Simulation summary

compound & symmetry & system & functional & remark & result & observed \\
\hline
ZrSnS2Se2 & Pm & sheet, 1 layer & PBE+D3(BJ) & doubtful & workfunction 5.99 eV & - \\
AsEuISr(11-20) slab & R3m, rhombohedral & t_film = 4.5 Å & DFT-HSE06 & - & calculated E_gap 1.66 eV & - \\
RbKCl2 & R-3m & (11-20) surface, 4.5 Å film & DFT-PBEsol & - & calculated minimum direct band gap 4.630 eV & - \\
AgAuNi2 & C2/m, monoclinic & - & DFT (LDA) & doubtful: it includes the strain energy of another functional's geometry & formation energy per atom 0.31 eV/atom & - \\
InScAl2O6 & P21/c & (010) surface, 5.1 Å film & r2SCAN+rVV10 & - & EA 3.55 eV & - \\
AuPt & P4/mmm, tetragonal & - & PW91 & doubtful & DOS within ~0.4 eV of EF 0.808 states/eV per atom & - \\
CoNiSi4 & R-3m, rhombohedral & substitutional Al impurity at the Si site (Al_Si) (next to 4 Ni), 4.17% Al-doped & DFT-r2SCAN & - & DOS within ~0.4 eV of EF 0.207 states/eV per atom & - \\
N2NbTa(11-20) slab & P-6m2, hexagonal & t_film = 8.9 Å & DFT-PBE & - & workfunction 4.03 eV & - \\
YGaO3 & C2/m & (001) surface, 12.0 Å film & PET-MAD-S 1.6 (machine-learned potential) & - & surface energy σ 1.69 J m⁻² & - \\
S3SeSn2 & Pm, monoclinic & two-dimensional crystal, thickness 1 layer & PET-OMAD-S+D3(BJ) (machine-learned potential) & - & formation energy per atom -0.41 eV/atom & - \\
L12 MnPt3(1 1 1) slab & - & t_film = 8.9 Å & DFT (LDA) & - & workfunction 5.62 eV & - \\
Cu2NiSn & Ama2, orthorhombic & - & DFT-PBE & - & formation energy per atom -0.05 eV/atom & Cu2NiSn (alloy, Fm-3m): formation enthalpy -56.39 kJ/mol (298 K, tin solution drop calorimetry) \\
NbRh & P4/mmm & (110) surface, 4.0 Å film & optB88-vdW & - & DOS within ~0.2 eV of EF 1.203 states/eV per atom & - \\
CNZr2(1 1 0) slab & P4/mmm, tetragonal & t_film = 4.6 Å & DFT-r2SCAN & - & workfunction 2.33 eV & - \\
hafnium titanate(1 1 0) slab & Pmc21, orthorhombic & t_film = 3.6 Å & LDA+U & - & ionization energy 7.55 eV & - \\
Al10InMg & C2/m, monoclinic & - & BLYP & doubtful: it includes the strain energy of another functional's geometry & alloy formation enthalpy from the C2/m parent compounds InAl5 and MgAl5 -4.400 meV per atom & - \\
Cu5Zn2(11-20) slab & R-3m, rhombohedral & t_film = 3.9 Å & DFT-r2SCAN & - & workfunction 4.11 eV & - \\
MoNbS8W2 & P-6m2, hexagonal & neutral Nb self-interstitial (Nb_i), periodic cell with 36 atoms & DFT (LDA) & - & DOS within ~0.4 eV of EF 0.388 states/eV per atom & - \\
rutile vanadium dioxide(1 0 0) slab & P42/mnm, tetragonal & t_film = 9.1 Å & PW91 & - & workfunction 5.72 eV & VO2 (P21/c): work function 4.81 eV \\
CNSc2 & P4/mmm, tetragonal & - & DFT-PBE & - & K0 173 GPa & - \\
B4FeMg(11-20) slab & P6/mmm, hexagonal & t_film = 7.5 Å & DFT-PBE & - & surface energy σ 1.79 J m⁻² & - \\
Li2MnCoAs2 & P-4m2 & (001) surface, 12.5 Å film & DFT-PBE & doubtful & mean nearest-neighbour distance 2.500 Å; separation of the film's two opposite outermost atomic planes 10.18 Å; shortest nearest-neighbor distance 2.389 Å & - \\
zinc blende gallium antimonide & F-43m, cubic & - & PET-OMat-S (machine-learned potential) & - & K0 46 GPa & bulk modulus 56.1 GPa (4-coordinated) \\
WGeSi & - & (001) film, about 12 Å thick ({110} on the underlying tetragonal axes), with Pt for the outermost Ge & DFT-PBE & - & calculated E_gap 0.00 eV & - \\